Crystal, Space group, System, Method, Remark, Result, observed
Y2MnAl3, R-3m, -, PBEsol, -, largest atomic moment 2.94 μB; magnetisation 0.29 T; size of the spin polarisation at Fermi level 2 %; lead of parallel spins over the best other order 9 meV per magnetic atom, -
Y4Cd3In, R-3m, -, r2SCAN, -, energy given off on taking up H2 2.10 eV per molecule; mass that the first step takes up as H2 0.25 %, -
Ge3Te4, R-3m, (0001) surface, r²SCAN+rVV10, -, work function 4.92 eV, -
InTe, Fm-3m, no spin, r²SCAN+rVV10, -, density 6.79 g/cm³; cohesive energy 2.97 eV/atom; states at Fermi level 0.445 per eV per atom, "InTe (tetragonal, I4/mcm): density 6.29 g/cm³"
CoMnN2, R-3m, -, r2SCAN, the magnetic order is undecided, net moment 0.00 μB per atom, -
FeTaTe3, P21/m, -, r²SCAN+rVV10, -, shear modulus 22 GPa; Young's modulus 52 GPa, -
Na3ScCl6, P21/c, -, r²SCAN+rVV10, -, volume 22.7 Å³ per atom, -
ZnCl2, I-42d, (111) surface, r2SCAN, -, surface energy 0.27 J/m², -
Ge8Te7Se, R3m, -, r²SCAN+rVV10, -, volume 26.8 Å³ per atom, -
BaPt2As2, P-1, nonmagnetic calculation, r2SCAN, -, energy of formation -0.86 eV per atom, -
calcio-olivine (C2S), -, -, HSE06, -, theoretical band gap 5.93 eV, -
LaCuO3, R-3c, -, r²SCAN+U, -, energy of formation -2.27 eV per atom, -
Ga3BN4, Cm, (10-1) surface, r2SCAN, -, surface energy 1.63 J/m², -
calcium zinc oxysulfide(10-10) slab, P63mc, -, r2SCAN, -, surface energy 0.67 J/m², -
PbSb2O6-type manganese(II) antimonate, -, -, r²SCAN+U, -, volume 12.2 Å³ per atom, "volume 12.16 Å³/atom (298 K, diffraction)"
calcium thiocyanate, C2/c, -, the RPA on formation and cohesion (on r²SCAN's orbitals), -, formation energy by the RPA -0.49 eV per atom; cohesive energy by the RPA 4.89 eV per atom, -
Nb2FeB2, P4/mbm, -, r2SCAN, -, volume 11.4 Å³ per atom, -
yttrium nickelate, Pnma, -, r2SCAN, -, largest atomic moment 0.94 μB; magnetisation 0.22 T; size of the spin polarisation at Fermi level 100 %; lead of parallel spins over the best other order 43 meV per magnetic atom, "YNiO3 (phase not stated): ordered moment 1.4 μB (for Ni, Ni2+ site, expanded octahedra, neutron diffraction)"
NbGaGe, Cmcm, -, r2SCAN, -, density 8.00 g/cm³; energy above competing phases 13 meV/atom; cohesive energy 4.74 eV/atom; states at Fermi level 0.24 per eV per atom, -
ZrNb3N4, Pm-3m, -, PBEsol+DMFT at 600 K, -, "magnetic ions' share of the states at the poorer edge of the gap by DMFT, taken as 0 if there is no gap or a wide band sets it 0.00 %", -
Be2SnGeAs4, I-4, -, HSE06, -, net moment 0.00 μB per atom, -
Zr3TiFe8, R3m, -, r2SCAN, -, energy of formation -0.20 eV per atom, -
Ti8RhCu3, P4/mmm, -, r2SCAN, -, energy of formation -0.24 eV per atom, -
Mn3Fe2Si3, P63/mcm, -, PBEsol+DMFT at 600 K with a fixed double counting, -, "magnetic ions' share of the states at the poorer edge of the gap by DMFT, taken as 0 if there is no gap or a wide band sets it 0.00 %; mean lasting moment of the Mn atoms by DMFT 2.40 μB", -
In5Te, Cm, -, r²SCAN+rVV10, -, energy of formation -0.08 eV per atom, -
Nb4V2Si5(251) slab, Ibam, -, r2SCAN, -, work function 4.22 eV, -
KVN2, Fd-3m, -, r2SCAN, -, density 2.84 g/cm³; cohesive energy 4.68 eV/atom, -
Sb4Te3, R-3m, start: HSE06, G₀W₀@HSE06 with spin-orbit coupling, -, inversion energy by G0W0 (negative if inverted) -0.99 eV, -
Dy2IrGa3, P63/mmc, -, PBEsol+DMFT at 600 K with a fixed double counting, 4f levels left out, "magnetic ions' share of the states at the poorer edge of the gap by DMFT, taken as 0 if there is no gap or a wide band sets it 0.00 %", -
NaGaP, P-3m1, -, r2SCAN, -, bulk modulus 25 GPa, -
ErPdCu4, F-43m, -, r2SCAN, -, density 10.36 g/cm³; energy above competing phases -23 meV/atom; states at Fermi level 0.62 per eV per atom, -
MgMnF5, P-1, -, "PBEsol+DMFT at 600 K, paramagnetic", -, largest instantaneous local moment along one axis by DMFT 3.97 μB; paramagnet's largest lasting local moment along one axis by DMFT 3.93 μB, -